First-principles data

When the (100) facet of F6SrTe (C2/m) (film thickness 8.9 Å) is calculated with DFT-r2SCAN, the computed energy gap is 5.56 eV.

We ran rev-vdW-DF2 on the (100) facet of CoGe2RuY (I-4m2) (film thickness 8.1 Å) and found that its computed energy gap is 0.00 eV.

When the (111) facet of vacancy-ordered double perovskite cesium tellurium chloride (Fm-3m) (film thickness 18.1 Å) is calculated with DFT-PBEsol, the computed energy gap is 2.62 eV. In experiments on bulk Cs2TeCl6 (Fm-3m), the optical gap is 2.51 eV (powder, optical absorption edge).

We ran B3LYP on lithium azide (LiN3) (C2/m) and found that its computed energy gap is 5.33 eV.

We ran DFT-r2SCAN on a (11-20)-cut slab of As2BeK2Rb2 (~8 Å thick, indexed on the ordered crystal's axes, outermost Be replaced by Fe) and found that its computed energy gap is 0.54 eV.

We ran DFT-PBEsol on the (100) facet of Mg2ScSn3 (Cmmm) (film thickness 4.5 Å) and found that its computed energy gap is 0.00 eV.

When the (100) facet of GeSc5Te4 (I4/m) (film thickness 18.2 Å) is calculated with DFT-HSE06, the computed energy gap is 0.00 eV.

When the (111) facet of Cd3Zr (Pm-3m) (film thickness 10.0 Å) is calculated with DFT-r2SCAN, the computed energy gap is 0.00 eV.

We ran DFT-HSE06 on the (11-20) facet of HgMgTe4Zn2 (P3m1) (film thickness 6.6 Å) and found that its computed energy gap is 2.57 eV.

When BaCs2I4 (C2/m) is calculated with TASK, the computed energy gap is 5.36 eV.

We ran DFT-HSE06 on the (100) facet of Te2Y (P4/nmm) (film thickness 11.0 Å) and found that its computed energy gap is 0.00 eV.

We ran HISS on the (100) facet of ordered ZnSe0.2Te0.8 (I-4m2) (film thickness 6.4 Å) and found that its computed energy gap is 2.64 eV.

We ran DFT-PBEsol on the (10-10) facet of BaCoO2 (P3121) (film thickness 11.5 Å) and found that its computed energy gap is 0.00 eV.

When the (11-20) facet of BiK2Rb (P-6m2) (film thickness 6.2 Å) is calculated with WC, the computed energy gap is 0.36 eV.

We ran DFT-HSE06 on a (100)-cut slab of Ba2F6Mg (roughly 8 angstroms thick, using the ordered phase's crystallographic axes) and found that its computed energy gap is 7.63 eV.

When strontium metatantalate (SrTa2O6) (C2/m) is calculated with HLE17, the computed energy gap is 4.32 eV. Measurements on SrTa2O6 (Pnma) find a band gap of 4.4 eV (powder, diffuse-reflection absorption spectroscopy).

When VMnCoPt (P-1) is calculated with PBEsol+DMFT, the computed energy gap is 0.00 eV.

When the (110) facet of AgBiSr (F-43m) (film thickness 5.0 Å) is calculated with TM, the computed energy gap is 0.53 eV.

We ran DFT-HSE06 on a (110) film of ZrTiCoPd (about 8 Å thick (on the ordered crystal's own axes), with Ir for the outermost Co) and found that its computed energy gap is 0.00 eV.

We ran DFT-PBEsol on CSi8Sn (Cm) and found that its computed energy gap is 0.00 eV.

We ran HSEsol on Sr4Al2Ge2BiAs (Pm) and found that its computed energy gap is 0.00 eV.

We ran HSE12s on a (001)-cut slab of Mg2O3Zn (~13 Å thick ({100} of the parent cubic lattice), outermost Zn replaced by Cd) and found that its computed energy gap is 1.70 eV.

We ran N12 on a (100)-cut slab of Ir2P2Y (roughly 8 angstroms thick, using the ordered phase's crystallographic axes) and found that its computed energy gap is 0.00 eV.

When the (001) surface of BeTlBr3 (C2/m) (10.8 Å film) is calculated with DFT-HSE06, the computed energy gap is 4.71 eV.

When the (100) facet of Pd8SbSe2 (C2/m) (film thickness 20.9 Å) is calculated with DFT-r2SCAN, the computed energy gap is 0.00 eV.

We ran DFT-HSE06 on Cu3SbTe4 (Fmm2) and found that its computed energy gap is 0.00 eV.

When strontium zinc oxide (SrZnO2) (Pna21) is calculated with vdW-DF-cx, the computed energy gap is 2.24 eV. In experiments on SrZnO2 (Pnma), the band gap is 3.95 eV (nanostructure, optical absorption edge).

We ran DFT-r2SCAN on the (101) facet of AlBaInTe4 (P4/nbm) (film thickness 8.1 Å) and found that its computed energy gap is 1.59 eV.

We ran DFT-HSE06 on the (11-20) facet of CSc3 (R-3m) (film thickness 8.2 Å) and found that its computed energy gap is 0.00 eV.

When the (100) facet of ordered Sn0.2Ge0.4Si0.4 (C2/m) (10.1-Å-thick slab passivated with hydrogen) is calculated with DFT-r2SCAN, the computed energy gap is 0.96 eV.

When the (110) surface of InGa2AlO6 (C2/c) (13.0 Å film) is calculated with DFT-HSE06, the computed energy gap is 3.73 eV.

When SnGe3RuP4 (P1) is calculated with DFT-HSE06, the computed energy gap is 1.73 eV.